Calculated properties

When Cu1 Ga1 Se1 Te1 (I2₁2₁2₁) is calculated with HSE06 with spin-orbit coupling, the calculated band gap is 1.2 eV. Experimentally, Cu1 Ga1 Se1 Te1 (I-42d) has a band gap of 1.5 eV (film, optical transmittance and reflectance).
We ran HSE06 hybrid DFT on Cr1 O3 Sc1 (R3c) and found that its calculated band gap is 4.6 eV.
We ran HSE06 hybrid DFT on Be2 S2 Se1 Zn1 (Cmc2₁) and found that its calculated band gap is 4.0 eV.
When O3 Pb1 Th1 (P4/nmm) is calculated with HSE06 hybrid DFT, the calculated band gap is 3.2 eV.
When monoclinic NbO(PO4) (P21/c) is calculated with HSE06 hybrid DFT, the calculated band gap is 3.9 eV.
We ran r2SCAN meta-GGA on Nb2MoCN2 (Amm2) and found that its calculated band gap is 0.0 eV.
When cristobalite-type PON (I2₁2₁2₁) is calculated with DD-RSH-CAM, the calculated band gap is 8.6 eV.
We ran HSE06 hybrid DFT on Al1 Cu1 S4 Zn2 (Pc) and found that its calculated band gap is 3.1 eV.
When Ag12TcAs3Se16 (Cm) is calculated with HSE06 hybrid DFT, the calculated band gap is 0.9 eV.
We ran HSE06 hybrid DFT on Cu2 La2 O10 Ti3 (Cmce) and found that its calculated band gap is 1.8 eV.
When Au1 Mo2 N1 (P3̄m1) is calculated with r2SCAN meta-GGA, the calculated band gap is 0.0 eV.
When Ag1 Ba2 Br3 (P2₁/m) is calculated with HSE06 hybrid DFT, the calculated band gap is 1.2 eV.
We ran HSE06+D3 on HgZnGeS4 (I-4) and found that its calculated band gap is 2.9 eV.
When Cu1 Hg1 P1 S2 Si1 (P2₁) is calculated with HSE06 hybrid DFT, the calculated band gap is 1.9 eV.
When Cu16 Ru1 S16 Si7 Te16 Zn8 (P2) is calculated with r²SCANh, the calculated band gap is 1.0 eV.
We ran HSE06+D3 on B15 N16 P1 (P6₃mc) and found that its calculated band gap is 3.8 eV.
We ran HSE06 hybrid DFT on Cu1 P2 (P2₁/c) and found that its calculated band gap is 1.5 eV. Experimentally, Cu1 P2 (P21/c) has a band gap of 1.51 eV (optical absorption edge at room temperature).
We ran r2SCAN meta-GGA on AgMnO4 (I41/a) and found that its calculated band gap is 0.6 eV.
When Au1 Cs3 I2 (Amm2) is calculated with HSE06 hybrid DFT, the calculated band gap is 2.9 eV.
When Ba1 Hf1 O8 Sr3 Ti1 (Amm2) is calculated with HSE06 hybrid DFT, the calculated band gap is 4.1 eV.
We ran r²SCANh on Bi1 O40 Rh1 Sn14 Ti4 (P1̄) and found that its calculated band gap is 1.9 eV.
We ran HSE06 hybrid DFT on Cl1 La1 O1 (R3̄m) and found that its calculated band gap is 5.5 eV.
When monoclinic Ga2S3 (Cc) is calculated with r2SCAN meta-GGA, the calculated band gap is 2.3 eV. In the lab, it shows a band gap of 3.05 eV (monoclinic, single crystal, 300 K, thermoreflectance).
We ran HSEsol on Cs15AgPd8I16Cl32 (C2) and found that its calculated band gap is 1.8 eV.